First-principles data

Crystal, Symmetry, Case, experiment, Method, Remark, Result
KBi2NbO6, R3, -, -, TASK, -, average electron effective mass 2.05 mₑ
Cd3GeS3Te, Amm2, -, -, HSE06, doubtful: it includes the strain energy of another functional's geometry, heat of formation -0.48 eV per atom
orthorhombic CaZrO3, -, uniaxially strained by +0.8% along [010], "unstrained CaZrO3 (orthorhombic perovskite, Pnma): refractive index 2.06 (at 589 nm, greatest principal value)", r2SCAN, -, threshold energy for strong absorption (10 per micrometer) 4.921 eV; power reflection coefficient at 589 nm 12.78 %; RI at 589 nm 2.113; imaginary part of the refractive index at 589 nm 0.000; RI at 193 nm 2.534; imaginary part of the refractive index at 193 nm 1.296
PNO2F6, C2/m, pressurized to 2 GPa, -, r2SCAN+D3(BJ), -, theoretical energy band gap 4.13 eV
BaCuPSe4, I-4, -, -, PBEsol, without LO-TO splitting, ω_max(Γ) 395 cm-1
MgCdRh8Zn4Ge2, I4/mmm, -, -, PBEsol, -, mean atomic volume 13.7 Å3/atom
Ga2STe2, C2/m, strained +2.4% in shear between [001] and [010], -, HSE06+D3(BJ), -, theoretical energy band gap 1.60 eV
Y3Lu3Ta2O14, C2, +1.2% shear strain between [010] and [001], -, r2SCAN, -, theoretical energy band gap 3.90 eV
In2ZrSe3, P21/m, ε_biax = +2.4% in the (010) plane, -, r2SCAN+rVV10, -, largest In–ligand distance in the first coordination shell 3.695 Å; ε_⊥ (normal to the (010) plane) -0.574 %
Cu2NiSn, P4/mmm, "uniaxial [110] strain of -4.5%, laterally clamped", -, r2SCAN, -, lowest optical phonon frequency at Γ (imaginary shown as negative) 128.0 cm-1
La2Mn4RhB4, Fmmm, -, -, PBEsol, -, average DOS within approximately ±0.4 eV of the Fermi level 0.679 states/eV per atom; spin polarization near the Fermi level -23.10 %; highest spin moment of any atom 1.734 μB
Mg5BeSSe5, R3, -, -, PBEsol, -, hole effective mass m_h* harmonically averaged over directions 0.585 mₑ; modulus of rigidity (Hill average) 17.99 GPa; E_VRH 48.44 GPa; elastic stiffness c11 80.07 GPa; elastic stiffness c12 44.11 GPa
Mn3Pt7, C2/m, -, -, PBEsol, -, mean atomic volume 14.5 Å3/atom
C18H14O2Te2, P-1, -, -, LDA, doubtful: it includes the strain energy of another functional's geometry, heat of formation 0.03 eV per atom
NaCdAsO4, I-4, -, "NaCdAsO4 (Pnma): volume 13.66 Å³/atom (293 K, diffraction)", HSE06, -, mean atomic volume 16.9 Å3/atom
Al7PAs2Sb4, R3m, on the lattice of Ga7PAs2Sb4, -, GW (G0W0 from r2SCAN), -, theoretical energy band gap 1.38 eV